At the r²SCAN level, distrontium copper trioxide (Immm) (+1.5% uniaxial strain along [010]) shows a cell volume per atom of 14.7 Å3/atom. When unstrained Sr2CuO3 (Immm) is measured, the volume is 14.54 Å³/atom (diffraction).